Calculated properties

| Compound | Space group | Case | Theory | Remark | Result | measured |
|---|---|---|---|---|---|---|
| Ni2In-type Mg2Sn | P63/mmc | - | PET-OMAD-S (machine-learned potential) | - | V/N 22 Å^3/atom | Mg2Sn (Fm-3m): volume 25.73 Å³/atom (diffraction) |
| AlB2-type B2Mg | - | -0.8% equibiaxial strain in (11-20) | PET-OMat-S (machine-learned potential) | - | softest optical mode frequency at q = 0 (negative if unstable) 329.3 cm⁻¹ | - |
| trigonal C4MoSi3 | No. 156 | - | PET-OMAD-S (machine-learned potential) | without LO-TO splitting | highest phonon wavenumber at q = 0 (without LO–TO splitting) 840 cm⁻¹ | - |
| trigonal CdHgMgS3 | No. 156 | - | PBE0@PBE | - | calculated smallest direct gap 2.415 eV | - |
| hexagonal Ti | No. 191 | under 12 GPa | PET-OMAD-S (machine-learned potential) | - | V/N 15 Å^3/atom | Ti (P63/mmc) at ambient pressure: volume 17.66 Å³/atom (diffraction) |
| cubic Au2SnY | No. 225 | - | PET-OMAD-S (machine-learned potential) | - | incompressibility 96 GPa | - |
| trigonal Ag2AlCu | No. 156 | - | PBEsol | - | ⟨ρλ⟩ (orientational average) 10.04 10⁻¹⁶ Ω m²; product of resistivity and electron mean free path in the ab plane 9.212 10⁻¹⁶ Ω m²; ρ_0 × λ (∥ c) 12.26 10⁻¹⁶ Ω m²; Poisson's ratio (Hill) 0.358; polycrystalline P-wave velocity 4.506 km s⁻¹; polycrystalline shear wave velocity 2.117 km s⁻¹ | - |
| D022 Al3Nb | - | - | PBEsol | - | product of resistivity and electron mean free path in the ab plane 78.96 10⁻¹⁶ Ω m²; ρ_0 × λ (∥ c) 65.62 10⁻¹⁶ Ω m²; Poisson's ratio (Hill) 0.176; polycrystalline P-wave velocity 7.800 km s⁻¹; polycrystalline shear wave velocity 4.889 km s⁻¹; θ_D from elastic constants 640.7 K | - |
| rock-salt CaSe | Fm-3m | +1.2% biaxial strain in the (001) plane | PBE+D3 | - | V/N 26 Å^3/atom | - |
| tetragonal AlBN2 | No. 115 | +3% equibiaxial strain in (001) | LDA | - | V/N 8 Å^3/atom | - |
| hexagonal SrZn5 | No. 191 | - | PBEsol | - | density 6.429 g/cm^3; average nearest-neighbour interatomic distance 2.700 Å; cell parameter a 5.443 Å; length of lattice vector c 4.172 Å; average distance from the Sr site to its 18 nearest neighbors 3.334 Å | a = 5.549, c = 4.283 Å (D2d) |
| cubic AgCNi3 | No. 221 | - | PBE | - | average DOS within approximately ±0.2 eV of the Fermi level 1.024 states/eV per atom; largest atomic spin magnetic moment 0.000 μB | - |
| rhombohedral ordered Mg0.5Zn0.5O | No. 166 | uniaxial strain ∥ [1-100]: -1.6% | rigid-ion Morse (force field) | - | softest optical mode frequency at q = 0 (negative if unstable) 193.1 cm⁻¹ | - |
| trigonal CN2Ta2W | No. 156 | - | PBEsol | - | incompressibility 372 GPa | - |
| trigonal Pb2STe2Zn | No. 164 | - | LDA | without LO-TO splitting | highest phonon wavenumber at q = 0 (without LO–TO splitting) 196 cm⁻¹ | - |
| B1 BaTe | - | uniaxial strain ∥ [001]: +0.75% | r²SCAN | - | calculated smallest direct gap 2.334 eV | - |
| antiperovskite Ca3NSb | - | uniaxial strain ∥ [001]: +1.2% | PBEsol | - | polycrystalline P-wave velocity 5.855 km s⁻¹; polycrystalline shear wave velocity 3.711 km s⁻¹; θ_D from elastic constants 431.6 K | - |
| tetragonal ordered Mg0.5Hg0.5S | No. 115 | +2% equibiaxial strain in (001) | WC | - | calculated bandgap energy 1.1 eV | - |
| TaNbSi | P3m1 | - | PBEsol | - | θ_D from elastic constants 260.2 K | - |
| rhombohedral RbS2Y | No. 166 | -0.8% equibiaxial strain in (0001) | PBEsol | - | V/N 26 Å^3/atom | unstrained RbS2Y (R-3m): volume 26.95 Å³/atom (302 K, diffraction) |
| HfSiC2 | P3m1 | -1.6% uniaxial strain along [1-100] | PBEsol | doubtful | directionally averaged hole effective mass (harmonic mean) 0.718 m_0 | - |
| chalcopyrite NaPN2 | I-42d | +1.5% biaxial strain in the (001) plane | PBEsol | - | softest optical mode frequency at q = 0 (negative if unstable) 146.1 cm⁻¹; direction-averaged lattice contribution to the thermal conductivity at room temperature 14.71 W/(m K); lattice thermal conductivity perpendicular to the c axis at room temperature 15.84 W/(m K); c-axis component of the lattice thermal conductivity tensor at room temperature 12.45 W/(m K); average lattice thermal conductivity of the isotopically pure crystal at room temperature 14.71 W/(m K) | - |
| zinc-blende SeZn | No. 216 | +1% equibiaxial strain in (111) | PBEsol | - | V/N 23 Å^3/atom | unstrained SeZn (F-43m): volume 22.76 Å³/atom (diffraction) |
| ZrZn | Pm-3m | - | rSCAN | - | calculated bandgap energy 0.0 eV | - |